{"formula": "SiO2", "sg": "P6322", "case": "(10-10) biaxial strain, ε = +1.2%", "xc": "GGA-PBE", "energy relative to the unstrained cell [meV/atom]": 2.561, "mean in-plane stress, positive in tension [GPa]": 2.117}
{"formula": "Mn-Fe-Co-Ni compound MnFeCo4Ni2", "sg": "P3m1", "case": "(0001) biaxial strain, ε = +1%", "xc": "WC", "calculated band gap [eV]": 0.00}
{"formula": "B2 ZrRu", "sg": "Pm-3m", "xc": "GGA-PBE", "formation energy [eV/atom]": -0.65, "measured": "formation enthalpy -137 kJ/mol (calorimetry)"}
{"formula": "wurtzite ZnTe", "sg": "P63mc", "case": "+3% biaxial strain in the (0001) plane, other dimensions held", "xc": "bond-order (force field)", "energy relative to the unstrained cell [meV/atom]": 17.89, "mean in-plane stress, positive in tension [GPa]": 3.125}
{"formula": "CuO", "sg": "P42/mmc", "case": "+2% uniaxial strain along [100], other dimensions held", "xc": "GGA-PBE", "mean distance to the nearest neighbour [Å]": 1.968, "shortest distance from O to its first shell of neighbours [Å]": 1.964, "longest distance from O to its first shell of neighbours [Å]": 1.980}
{"formula": "B2 RuSc", "xc": "MS2", "density of states within about 0.2 eV of the Fermi level [states/eV per atom]": 0.724, "mean Fermi velocity [10⁵ m/s]": 6.243}
{"formula": "Nb2Ta2C3Si", "sg": "R3m", "xc": "revPBE", "remark": "doubtful: it includes the strain energy of another functional's geometry", "formation energy [eV/atom]": -0.52}
{"formula": "Cd3Zn3TeS2Se3", "sg": "P31m", "xc": "GGA-PBE", "formation energy [eV/atom]": -0.62}
{"formula": "Pt-Bi compound PtBi2", "sg": "P-3m1", "case": "initially P-3m1", "xc": "GGA-PBE", "formation energy [eV/atom]": -0.17}
{"formula": "SnCd2Li4GeS8", "sg": "Pm", "case": "at p = 2 GPa", "xc": "r²SCAN", "lattice constant a [Å]": 6.378, "lattice constant b [Å]": 7.807, "lattice constant c [Å]": 6.784, "density [g/cm³]": 3.443, "mean distance to the nearest neighbour [Å]": 2.337, "shortest distance from Ge to its first shell of neighbours [Å]": 2.208}
{"formula": "AuMnSb (gold manganese antimonide)", "sg": "I-4m2", "xc": "GGA-PBEsol", "volume [Å³/atom]": 21.1, "measured": "AuMnSb (F-43m): volume 21.58 Å³/atom (diffraction)"}
{"formula": "Ag-Cu-Sn compound Ag5CuSn2", "sg": "Pmm2", "xc": "GGA-PBE", "lattice constant a [Å]": 4.814, "lattice constant b [Å]": 5.947, "lattice constant c [Å]": 5.209, "density [g/cm³]": 9.357, "mean distance to the nearest neighbour [Å]": 2.925, "shortest distance from Ag to its first shell of neighbours [Å]": 2.893}
{"formula": "Cs2SeBr6", "sg": "Fm-3m", "xc": "r²SCAN", "formation energy [eV/atom]": -1.22}
{"formula": "Sb2Sr2CaCu2O8", "sg": "I4/mmm", "xc": "PBE+D3(BJ)", "lowest optical phonon at the zone centre (negative if imaginary) [cm⁻¹]": -289.6}
{"formula": "elpasolite YLiCs2Cl6", "sg": "Fm-3m", "xc": "CHGNet 0.3.0 (machine-learned potential)", "volume [Å³/atom]": 29.9, "measured": "volume 28.82 Å³/atom (diffraction)"}
{"formula": "Pb2SiSe4", "sg": "P21/c", "case": "uniaxially strained by +2% along [001]", "xc": "HSE06@PBE", "calculated band gap [eV]": 2.29}
{"formula": "PtVS2Se2", "sg": "P-3m1", "xc": "WC", "remark": "doubtful: it includes the strain energy of another functional's geometry", "formation energy [eV/atom]": -0.58}
{"formula": "SrPbFe4O6 (strontium lead iron oxide)", "sg": "Cmmm", "xc": "GGA-PBE", "volume [Å³/atom]": 14.2}
{"formula": "Y2TaNbO8", "sg": "Immm", "xc": "GGA-PBE", "volume [Å³/atom]": 13.4}
{"formula": "Ni2KPBr", "sg": "I4mm", "case": "at p = 1 GPa", "xc": "GGA-PBE", "lattice constant a [Å]": 3.660, "lattice constant c [Å]": 14.93, "density [g/cm³]": 4.439, "mean distance to the nearest neighbour [Å]": 2.536, "shortest distance from Ni to its first shell of neighbours [Å]": 2.185, "longest distance from Ni to its first shell of neighbours [Å]": 2.185}
{"formula": "rutile-type CrO2", "case": "uniaxially strained by +0.5% along [001]", "xc": "PBEsol+U", "density of states within about 0.2 eV of the Fermi level [states/eV per atom]": 0.131, "spin polarisation near the Fermi level [%]": 100, "largest spin moment on one atom [μB]": 2.340}
{"formula": "CdZnTe2 (cadmium zinc telluride)", "sg": "P3m1", "case": "(0001) biaxial strain, ε = -1%", "xc": "GGA-PBE", "calculated band gap [eV]": 0.61}
{"formula": "RuO2 (ruthenium oxide)", "sg": "P42/mnm", "xc": "HSEsol", "calculated band gap [eV]": 0.00, "measured": "band gap 0 eV (rutile, metallic, no gap)"}
{"formula": "10H-SiC", "sg": "P3m1", "case": "at p = 5 GPa", "xc": "PBE0@PBE", "calculated smallest direct gap [eV]": 4.819, "measured": "SiC (3C, F-43m) at ambient pressure: smallest direct gap 6.0 eV (298 K)"}
{"formula": "In2GaAlO6 (indium gallium aluminum oxide)", "sg": "R3", "case": "uniaxially strained by -2.4% along [1-100]", "xc": "MACE-MPA-0 (machine-learned potential)", "energy relative to the unstrained cell [meV/atom]": 4.873, "uniaxial stress, positive in tension [GPa]": -5.953}
{"formula": "Sr3AlAs3", "sg": "Cmce", "xc": "r²SCAN", "hole mass (harmonic mean over directions) [m_e]": 0.539}
{"formula": "Pd-Ni compound PdNi2", "sg": "P63/mmc", "xc": "PET-OMat-S (machine-learned potential)", "remark": "without LO-TO splitting", "highest zone-center phonon [cm-1]": 253}
{"formula": "HfZrNb2O8 (hafnium zirconium niobium oxide)", "sg": "P-4m2", "case": "(001) biaxial strain, ε = +2%", "xc": "MS2", "remark": "doubtful: the average over energy may be far from the value at the Fermi level itself, and can even change the other way", "density of states within about 0.4 eV of the Fermi level [states/eV per atom]": 0.497}
{"formula": "TiNb2CN2", "sg": "P3m1", "case": "+2.4% uniaxial strain along [11-20]", "xc": "GGA-PBEsol", "volume [Å³/atom]": 10.4}
{"formula": "HLuO2", "sg": "Pmn21", "xc": "PET-OMAD-S (machine-learned potential)", "volume [Å³/atom]": 10.9}
{"formula": "GeSe", "case": "ultrathin sheet, isotropic in-plane strain of -0.5%", "xc": "DFT-LDA", "energy relative to the unstrained cell [meV/atom]": 0.458, "mean in-plane stress, positive in tension [N/m]": -0.249}
{"formula": "monoclinic HfO2", "case": "(001) biaxial strain, ε = +1.2%", "xc": "MACE-MPA-0 (machine-learned potential)", "volume [Å³/atom]": 11.9, "measured": "unstrained HfO2 (P21/c): volume 11.53 Å³/atom (diffraction)"}